DFT results

Within hybrid DFT (HSE06), trigonal ordered Hf0.5Ti2.5C2 in P3m1, No. 156 is found to have a formation energy per atom of -0.8 eV/atom.

Within rSCAN, TiNiO3 in R3c (remark: not the ground state; doubtful: it includes the strain energy of another functional's geometry) is found to have a formation energy per atom of -2.5 eV/atom. Experimentally, TiNiO3 (R-3) has a formation enthalpy of -1202 kJ/mol (298 K, Kubaschewski's thermochemical tables).

Within MACE-MPA-0 (machine-learned potential), Zr5Se8 in R-3m is found to have a formation energy per atom of -1.4 eV/atom.

Ga6BAs7 in R3m was studied in PBEsol+D3(BJ) (remark: doubtful: it includes the strain energy of another functional's geometry), where its formation energy per atom equals -0.2 eV/atom.

Within PET-OMAD-S (machine-learned potential), monoclinic ordered CuBS1.5Se0.5 in Pc, No. 7 is found to have a formation energy per atom of -0.3 eV/atom.

Within DFT (PBEsol), PbAg2SnS4 in I222 (started as I222 (form 1)) is found to have a formation energy per atom of -0.3 eV/atom.

orthorhombic Hf2TaGe6 in C222, No. 21 was studied in MS0 (remark: doubtful: it includes the strain energy of another functional's geometry), where its formation energy per atom equals -0.4 eV/atom.

orthorhombic Fe5Ni3 in Cmmm, No. 65 was studied in DFT (PBEsol), where its formation energy per atom equals 0.0 eV/atom.

orthorhombic Mn3Cu2Mg3 in Immm, No. 71 was studied in DFT (PBEsol), where its formation energy per atom equals 0.3 eV/atom.

Within PET-OMat-S (machine-learned potential), orthorhombic In6AsSb5 in Pmm2, No. 25 is found to have a formation energy per atom of -0.1 eV/atom.

Within WC, orthorhombic Al2STe2 in Imm2, No. 44 is found to have a formation energy per atom of -0.6 eV/atom.

Within mBEEF, tetragonal HfZr2NbSe8 in I4/mmm, No. 139 (remark: doubtful: it includes the strain energy of another functional's geometry) is found to have a formation energy per atom of -0.8 eV/atom.

Within DFT (r2SCAN), hR24-tungsten triboride is found to have a formation energy per atom of -0.3 eV/atom.

Within MS-PBEl, tetragonal TaTi3P2 in I4mm, No. 107 is found to have a formation energy per atom of -0.9 eV/atom.

Co3Cu5 in Pmm2 was studied in DFT (PBEsol), where its formation energy per atom equals 0.1 eV/atom.

rhombohedral Pd3Al2Sn3 in R-3m, No. 166 was studied in hybrid DFT (HSE06), where its formation energy per atom equals -0.3 eV/atom.

Within OFR2, rhombohedral W2Mn3Co in R-3m, No. 166 (remark: doubtful: it includes the strain energy of another functional's geometry) is found to have a formation energy per atom of -0.1 eV/atom.

Within DFT (r2SCAN), orthorhombic Ti3TaMn4 in Fmmm, No. 69 is found to have a formation energy per atom of -0.1 eV/atom.

Within TPSS, cubic BeCd3S4 in P-43m, No. 215 is found to have a formation energy per atom of -0.7 eV/atom.

Within DFT (r2SCAN), tetragonal MnAu9Cu2 in P4/mmm, No. 123 is found to have a formation energy per atom of -0.1 eV/atom.

Mg2Sn2P3Sb in C2 was studied in MACE-MPA-0 (machine-learned potential), where its formation energy per atom equals -0.3 eV/atom.

tetragonal V2CrRh9 in P4/mmm, No. 123 was studied in hybrid DFT (HSE06) (remark: doubtful), where its formation energy per atom equals -0.4 eV/atom.

tetragonal Sr4SbAsBr2 in I-4m2, No. 119 was studied in LAK (remark: doubtful: it includes the strain energy of another functional's geometry), where its formation energy per atom equals -1.8 eV/atom.

CoCuAl2 in I4/mmm was studied in DFT (r2SCAN), where its formation energy per atom equals -0.4 eV/atom.

tetragonal ordered TiFeRhGa0.5Al0.5 in P-4m2, No. 115 was studied in DFT (PBEsol), where its formation energy per atom equals -0.7 eV/atom.

Within hybrid DFT (HSE06), AgLiWO4 in I-4 is found to have a formation energy per atom of -1.8 eV/atom.

rhombohedral ordered In0.875Ga0.125P0.625Sb0.375 in R3m, No. 160 was studied in r2SCAN+rVV10+SOC (remark: doubtful: it includes the strain energy of another functional's geometry), where its formation energy per atom equals -0.3 eV/atom.

tetragonal BiAgSe2 in P-42_1m, No. 113 was studied in PET-OMat-S+D3(BJ) (machine-learned potential), where its formation energy per atom equals -0.2 eV/atom. When BiAgSe2 (P-3m1) is measured, the formation enthalpy is -94.1 kJ/mol (298 K, EMF).

Hf2Se in P63/mmc was studied in PET-MAD-S 1.6 (machine-learned potential), where its formation energy per atom equals -0.9 eV/atom.

trigonal WMo2TaSe8 in P3m1, No. 156 was studied in rVV10, where its formation energy per atom equals -0.6 eV/atom.

monoclinic Na2YLaO4 in P2/m, No. 10 was studied in MACE-MPA-0 (machine-learned potential), where its formation energy per atom equals -2.8 eV/atom.

orthorhombic Ti6Co5Pd in Immm, No. 71 was studied in MACE-MPA-0 (machine-learned potential), where its formation energy per atom equals -0.4 eV/atom.